| Compound | Space group | Theory | Volume [Å³/atom] | lab value |
|---|---|---|---|---|
| NaCaVO4 | Cmcm | r2SCAN+rVV10 | 13.7 | volume = 13.80 Å³/atom (diffraction) |
| Cs2Co2O5 | Cccm, no. 66 | r2SCAN+U | 20.5 | - |